Within HSE06+D3, Al2Te5 [Cmc21] (+2% biaxial strain in the (001) plane, other dimensions held) is found to have a computed electronic band gap of 1.60 eV.

Au3AsSe4 [P-43m, No. 215] (on the lattice of Ag3AsSe4) was studied in PBEsol, where its electronic DOS in a window of about ±0.2 eV centered on the Fermi energy equals 0.557 states/eV per atom.

Ga8PAs7 [R3m, No. 160] was studied in PBEsol (remark: without LO-TO splitting), where its top zone-centre optical mode equals 359 cm⁻¹.

double perovskite Ba2CdWO6 was studied in HSEsol, where its V/N equals 14.2 Å^3/atom.

PtAgC4N4 [Cmcm] was studied in LDA, where its electronic DOS in a window of about ±0.4 eV centered on the Fermi energy equals 0.288 states/eV per atom.

Within r2SCAN, scheelite-type BaMoO4 [I41/a, No. 88] is found to have a K0 of 64 GPa. In the lab, BaMoO4 (I41/a) shows a bulk modulus of 56 GPa (scheelite, high-pressure synchrotron powder X-ray diffraction).

half-Heusler TiCoSb [F-43m] (-2% uniaxial strain along [110]) was studied in HSE06, where its computed electronic band gap equals 1.31 eV.

Sc2NiAs [Amm2] (-2% biaxial strain in the (001) plane) was studied in r2SCAN, where its wavenumber of the lowest-lying optical phonon at the Brillouin zone centre (negative if imaginary) equals 138.5 cm⁻¹.